DFT results

| Formula | Symmetry | System | Method | Remark | Result | measured |
|---|---|---|---|---|---|---|
| monoclinic Ge2 O6 Sn1 | C2, #5 | - | PBEsol | - | lattice constant a 9.122 Å; lattice constant b 4.941 Å; lattice constant c 5.874 Å; density 4.516 g/cm³; mean distance to the nearest neighbour 1.775 Å; β of the conventional cell 90.17 ° | - |
| hexagonal Fe2 Si3 Ti3 | P6<sub>3</sub>/mcm, #193 | - | PBE | - | largest spin moment on one atom 1.460 μB | - |
| PtNiGeSi | P21/m | +3% uniaxial strain along [100] | MACE-MPA-0 (machine-learned potential) | - | volume 14.6 Å³ per atom | - |
| InBAs2 | P3m1 | - | revPBE | - | density of states within about 0.2 eV of the Fermi level 0.161 states/eV per atom; mean Fermi velocity 3.616 10⁵ m/s | - |
| hexagonal ordered PtSb<sub>0.5</sub>As<sub>0.5</sub> | P-6m2, #187 | - | r2SCAN | doubtful: it includes the strain energy of another functional's geometry | formation energy -0.33 eV per atom | - |
| tetragonal Cu1 In1 O2 | P4mm, #99 | - | r2SCAN+rVV10 | - | density of states within about 0.2 eV of the Fermi level 0.356 states/eV per atom | - |
| cubic ordered Mg<sub>0.75</sub>Zn<sub>0.25</sub>O | Pm-3m, #221 | uniaxially strained by -0.5% along [110] | WC | - | calculated smallest direct gap 3.114 eV | - |
| Al4As3Sb | R3m | +3.6% biaxial strain in the (10-10) plane, other dimensions held | PET-OMAD-S+D3(BJ) (machine-learned potential) | - | energy relative to the unstrained cell 28.02 meV/atom; mean in-plane stress, positive in tension 4.917 GPa | - |
| CoAlNi | P3m1 | - | SevenNet-0 (machine-learned potential) | - | volume 11.8 Å³ per atom | - |
| monoclinic C7 Mo6 W1 | Cm, #8 | -1% (100) biaxial strain | PBE | - | volume 10.3 Å³ per atom | - |
| PbTiO3 | Amm2 | +1.5% biaxial strain in the (001) plane | GW (G0W0@PBE) | - | calculated smallest direct gap 4.233 eV | - |
| tetragonal ordered Mg<sub>0.8</sub>Cd<sub>0.2</sub>S | I-4m2, #119 | - | rSCAN | - | mean electron effective mass 0.28 electron masses | - |
| Ruddlesden-Popper Sr2TiO4 | I4/mmm | -0.75% biaxial strain in the (100) plane | r2SCAN | - | volume 13.5 Å³ per atom | unstrained Sr2TiO4 (I4/mmm): volume 13.58 Å³/atom (diffraction) |
| Br1 P1 Zn2 | - | sheet | HSE06 | - | calculated smallest direct gap 1.233 eV | - |
| tetragonal Co1 Sn2 | I4/mcm, #140 | +3% (001) biaxial strain | PET-OMat-S (machine-learned potential) | - | lowest optical phonon at the zone centre (negative if imaginary) 88.19 cm⁻¹ | - |
| LuTaO4 | P-4m2 | - | PBE | - | formation energy -3.07 eV per atom | - |
| face-centered cubic Ti | - | at 2 GPa | r2SCAN | - | density of states within about 0.2 eV of the Fermi level 1.526 states/eV per atom; mean Fermi velocity 3.597 10⁵ m/s; enthalpy relative to the P6/mmm structure 91.73 meV/atom | - |
| trigonal Au1 C4 Ir1 Rb4 | P-3m1, #164 | - | PBE | - | density 4.675 g/cm³; mean distance to the nearest neighbour 2.201 Å; lattice constant a 5.524 Å; lattice constant c 10.47 Å; mean distance from the Ir site to its 2 nearest neighbours 1.963 Å | - |
| L12 TiCo<sub>3</sub> | - | -1% (110) biaxial strain | PBEsol | - | density of states within about 0.2 eV of the Fermi level 1.305 states/eV per atom; mean Fermi velocity 2.432 10⁵ m/s; largest spin moment on one atom 0.143 μB; mean in-plane stress, positive in tension -2.079 GPa | - |
| trigonal Al1 B1 N1 P1 | P3m1, #156 | lattice fixed to that of AlBNAs | r2SCAN | - | density of states within about 0.2 eV of the Fermi level 0.202 states/eV per atom | - |
| monoclinic Ge1 N4 Sn2 | P2<sub>1</sub>/m, #11 | uniaxially strained by -1.5% along [001] | r2SCAN | - | lattice constant a 8.568 Å; lattice constant b 3.319 Å; lattice constant c 8.486 Å; density 5.737 g/cm³; mean distance to the nearest neighbour 1.921 Å; shortest distance from N to its first shell of neighbours 1.828 Å | - |
| tetragonal Mg3 S2 Sn1 Te2 | P4/mmm, #123 | - | HSE06 | - | calculated band gap 0.00 eV | - |
| hexagonal Ag1 Au1 La1 | P-6m2, #187 | - | vdW-DF | - | formation energy -0.60 eV per atom | - |
| orthorhombic Ba1 O3 Pb1 | Imma, #74 | initial structure: Imma | PBEsol | - | density 8.246 g/cm³; mean distance to the nearest neighbour 2.278 Å; lattice constant a 6.038 Å; lattice constant b 8.541 Å; lattice constant c 6.131 Å; shortest distance from Pb to another atom 2.177 Å | a = 6.02, b = 6.063, c = 8.501 Å (orthorhombic distorted perovskite, ceramic, 300 K, Ibmm setting, X-ray powder diffraction, on the paper's own axes); Ba1 O3 Pb1 (perovskite type): density 8.352 g/cm³ (X-ray cell volume) |
| NiC3P4 | I-42m | - | PBEsol | - | formation energy 0.34 eV per atom | - |
| monoclinic ordered Zr<sub>0.5</sub>Ti<sub>0.5</sub>O<sub>2</sub> | P2/c, #13 | +1.2% (001) biaxial strain | PBEsol | - | energy relative to the unstrained cell 2.835 meV/atom; mean in-plane stress, positive in tension 3.119 GPa | - |
| monoclinic Cd1 Cr1 O10 V3 | C2/m, #12 | - | PBE+U | - | largest spin moment on one atom 2.860 μB | - |
| orthorhombic Ca1 Cr2 O4 | Imma, #74 | - | PBEsol | - | lowest optical phonon at the zone centre (negative if imaginary) 142.5 cm⁻¹ | - |
| Cu2BrI | R3m | - | B3LYP | - | calculated band gap 2.45 eV | - |
| Bi1 Ge1 Sb1 Te4 | - | sheet, biaxial in-plane strain ε = +0.5% | HSE06@PBE | - | calculated band gap 0.73 eV | - |
| tetragonal Ba3 O9 Ta1 Ti2 | P4/mmm, #123 | - | PBEsol | - | density of states within about 0.4 eV of the Fermi level 0.184 states/eV per atom | - |
| ordered HfS<sub>0.5</sub>SeTe<sub>0.5</sub> | - | sheet | PBE | doubtful | ionization potential 5.13 eV | - |